{"compound": "orthorhombic Zr2SrBa3O8", "space_group": "Amm2, no. 38", "system": "-1.5% [001] uniaxial strain", "method": "mBJ", "remark": "doubtful", "m_h* (harmonic average over directions) [m_0]": 2.086}
{"compound": "hexagonal ReMo3S8", "space_group": "P-6m2, no. 187", "system": "1.5 GPa", "method": "DFT (PBE)", "electronic DOS in a window of about ±0.4 eV centered on the Fermi energy [states/eV per atom]": 0.260}
{"compound": "CrTe2", "system": "2D form", "method": "DFT (PBE)", "remark": "not the ground state", "WF [eV]": 5.0}
{"compound": "brannerite-type V2ZnO6", "system": "6 GPa", "method": "DFT (r2SCAN)", "average volume per atom [A^3/atom]": 10, "measured": "V2ZnO6 (C2) at ambient pressure: volume 11.07 Å³/atom (diffraction)"}
{"compound": "trigonal Te", "system": "+1.6% [11-20] uniaxial strain", "method": "AM05", "ΔE vs. the undeformed cell [meV per atom]": 0.666, "σ (uniaxial, tension positive) [GPa]": 0.395}
{"compound": "cubic Ga4As", "space_group": "P-43m, no. 215", "method": "rev-vdW-DF2", "bulk modulus [GPa]": 42}
{"compound": "trigonal NiCo4Fe", "space_group": "P3m1, no. 156", "system": "under biaxial strain of +1% in the (0001) plane", "method": "EAM (force field)", "average volume per atom [A^3/atom]": 11}
{"compound": "hexagonal GaInSe2", "space_group": "P63mc, no. 186", "method": "vdW-DF-cx", "m_h* (harmonic average over directions) [m_0]": 0.116}
{"compound": "orthorhombic Sn2GePb", "space_group": "Pmm2, no. 25", "method": "DFT (PBEsol)", "lattice constant a [Å]": 4.508, "b-axis lattice constant [Å]": 4.559, "lattice parameter c [Å]": 6.462, "density [g cm⁻³]": 6.468, "average nearest-neighbor distance ⟨d_NN⟩ [Å]": 2.740, "d_min(Sn–first shell) [Å]": 2.696}
{"compound": "hexagonal MoW4NbC6", "space_group": "P-6m2, no. 187", "system": "under biaxial strain of -2% in the (0001) plane", "method": "PET-MAD-S 1.6 (machine-learned potential)", "ΔE vs. the undeformed cell [meV per atom]": 17.71, "average in-plane normal stress (+ tensile, − compressive) [GPa]": -13.45}
{"compound": "AgGaOTe", "space_group": "R3m", "method": "DFT (PBEsol)", "computed band gap [eV]": 0.0}
{"compound": "NiIBr", "system": "2D form, strained +4% along both in-plane axes", "method": "DFT (PBEsol)", "computed band gap [eV]": 0.4}
{"compound": "monoclinic Ge4SSe3", "space_group": "Pm, no. 6", "system": "under biaxial strain of -3% in the (001) plane", "method": "rev-vdW-DF2", "ΔE vs. the undeformed cell [meV per atom]": 14.65, "average in-plane normal stress (+ tensile, − compressive) [GPa]": -3.619}
{"compound": "cubic LaTe2", "space_group": "Pa-3, no. 205", "method": "PBE+D3(BJ)", "ΔE_f [eV atom⁻¹]": -1.0}
{"compound": "Ag2AuNbO4", "space_group": "P-6m2", "method": "MACE-MPA-0 (machine-learned potential)", "wavenumber of the lowest-lying optical phonon at the Brillouin zone centre (negative if imaginary) [cm^-1]": -135.4}
{"compound": "rhombohedral Sn5Se2Te3", "space_group": "R-3m, no. 166", "system": "-1.2% [0001] uniaxial strain", "method": "DFT (LDA)", "average volume per atom [A^3/atom]": 29}